Calculations on ThSbTe [P4/nmm, tetragonal] with GGA-PBEsol yield a density of states N(E) averaged over approximately EF ± 0.2 eV of 0.491 states/eV per atom.
Calculations on Heusler Co2FeIn [Fm-3m] with DFT-LDA (remark: doubtful) yield a density of states N(E) averaged over approximately EF ± 0.2 eV of 0.412 states/eV per atom and a spin polarization near the Fermi level of -2.06 %.
Calculations on Ti2CN [P-3m1, trigonal] (+2.25% uniaxial strain along [0001]) with r2SCAN+rVV10 yield a density of states N(E) averaged over approximately EF ± 0.2 eV of 0.366 states/eV per atom and an average band velocity magnitude at EF of 4.206 10⁵ m/s.
Calculations on Pt2Cu3Al5 [P4/mmm, tetragonal] (+0.75% biaxial strain in the (001) plane) with r²SCAN (remark: doubtful) yield a density of states N(E) averaged over approximately EF ± 0.2 eV of 0.264 states/eV per atom.
With PBE+D3(BJ), we obtain for TaReSe4 [P-6m2, hexagonal] (at 2 GPa) a density of states N(E) averaged over approximately EF ± 0.2 eV of 0.746 states/eV per atom.
With GGA-PBEsol, we obtain for L12 PdCu3 (-1.5% biaxial strain in the (001) plane) a density of states N(E) averaged over approximately EF ± 0.2 eV of 0.368 states/eV per atom, an average band velocity magnitude at EF of 7.033 10⁵ m/s, an E_strain of 3.304 meV/atom and a mean in-plane stress σ∥ (positive = tensile) of -2.882 GPa.
Calculations on Cr2NBr [P3m1, trigonal] with GGA-PBE (remark: doubtful) yield a density of states N(E) averaged over approximately EF ± 0.2 eV of 0.991 states/eV per atom, an average band velocity magnitude at EF of 1.484 10⁵ m/s, a spin polarization near the Fermi level of 60.28 % and a max. atomic spin moment ms of 2.034 μB.
With DFT-LDA, we obtain for PtPdSi [F-43m, cubic] (+3% biaxial strain in the (001) plane, other dimensions held) a density of states N(E) averaged over approximately EF ± 0.2 eV of 0.439 states/eV per atom and an average band velocity magnitude at EF of 6.871 10⁵ m/s.
With GGA-PBE, we obtain for Rh3Cu3In2 [R-3m, rhombohedral] a density of states N(E) averaged over approximately EF ± 0.2 eV of 0.721 states/eV per atom.
Calculations on IrCuAl [F-43m, cubic] with GGA-PBE yield a density of states N(E) averaged over approximately EF ± 0.2 eV of 0.466 states/eV per atom, an average band velocity magnitude at EF of 4.828 10⁵ m/s, an isotropically averaged Drude plasma energy of 4.553 eV and a ρ0λ averaged over transport directions of 14.02 10⁻¹⁶ Ω m².
Calculations on NbWS2Se2 [P-6m2, hexagonal] (+2% biaxial strain in the (0001) plane) with optB88-vdW yield a density of states N(E) averaged over approximately EF ± 0.2 eV of 0.546 states/eV per atom, an E_strain of 11.57 meV/atom and a mean in-plane stress σ∥ (positive = tensile) of 4.245 GPa.
Calculations on Hf2ZrTi2N5 [I4/mmm, tetragonal] with GGA-PBE yield a density of states N(E) averaged over approximately EF ± 0.2 eV of 0.395 states/eV per atom.
Calculations on In2Al2O3S3 [R3, rhombohedral] with RPBE yield a density of states N(E) averaged over approximately EF ± 0.2 eV of 0.150 states/eV per atom.
With revTPSS, we obtain for PbSiC2 [Pmm2, orthorhombic] (at 1 GPa) a density of states N(E) averaged over approximately EF ± 0.2 eV of 0.303 states/eV per atom and an average band velocity magnitude at EF of 8.279 10⁵ m/s.
Calculations on NaCl-type AlAs with revTPSS yield a density of states N(E) averaged over approximately EF ± 0.2 eV of 0.377 states/eV per atom, an average band velocity magnitude at EF of 7.494 10⁵ m/s and an energy relative to wurtzite of 198.9 meV/atom.
Calculations on InGaNSb [R3m, rhombohedral] with SCAN yield a density of states N(E) averaged over approximately EF ± 0.2 eV of 0.220 states/eV per atom.
Calculations on KCu3VS4 [P-43m] with revPBE yield a density of states N(E) averaged over approximately EF ± 0.2 eV of 0.468 states/eV per atom, a spin polarization near the Fermi level of 100 % and a max. atomic spin moment ms of 0.998 μB.
Calculations on CaMg2 [I4/mmm, tetragonal] with DFT-LDA yield a density of states N(E) averaged over approximately EF ± 0.2 eV of 0.562 states/eV per atom.
Calculations on NbMoCN [P3m1, trigonal] (+1.5% uniaxial strain along [0001], other dimensions held) with r²SCAN yield a density of states N(E) averaged over approximately EF ± 0.2 eV of 0.306 states/eV per atom and an average band velocity magnitude at EF of 3.491 10⁵ m/s.
Calculations on PbSiSb2 [R3m, rhombohedral] (at 2 GPa) with DFT-LDA (remark: doubtful: the k-mesh, or the interpolation on it, may be too coarse) yield a density of states N(E) averaged over approximately EF ± 0.2 eV of 0.355 states/eV per atom.
Calculations on Al2Au [Fm-3m, cubic] (on the lattice of Al2Cu) with GGA-PBE yield a density of states N(E) averaged over approximately EF ± 0.2 eV of 0.284 states/eV per atom, an average band velocity magnitude at EF of 10.97 10⁵ m/s, a modulus of rigidity (Hill average) of 44.38 GPa, a Hill-averaged Young's modulus of 123.5 GPa, an elastic modulus C11 of 232.3 GPa and an elastic modulus C12 of 168.3 GPa.
Calculations on CaAgGe [P-62m, hexagonal] (+1% biaxial strain in the (0001) plane) with r²SCAN yield a density of states N(E) averaged over approximately EF ± 0.2 eV of 0.523 states/eV per atom, an E_strain of 1.440 meV/atom and a mean in-plane stress σ∥ (positive = tensile) of 1.046 GPa.
With r²SCAN, we obtain for NaNi2 [Fd-3m, cubic] (remark: doubtful) a density of states N(E) averaged over approximately EF ± 0.2 eV of 0.684 states/eV per atom, a modulus of rigidity (Hill average) of 46.13 GPa, a Hill-averaged Young's modulus of 116.6 GPa, an elastic modulus C11 of 135.8 GPa, an elastic modulus C12 of 55.71 GPa and an elastic modulus C44 of 50.71 GPa.
Calculations on Heusler MnCo2Ge (on the lattice of MnCo2Si) with DFT-LDA yield a density of states N(E) averaged over approximately EF ± 0.2 eV of 0.302 states/eV per atom, an average band velocity magnitude at EF of 5.275 10⁵ m/s, a spin polarization near the Fermi level of 94.69 % and a max. atomic spin moment ms of 3.170 μB. In experiments on unstrained MnCo2Ge (Fm-3m), the ordered moment is 3.25 μB (for Mn, XMCD).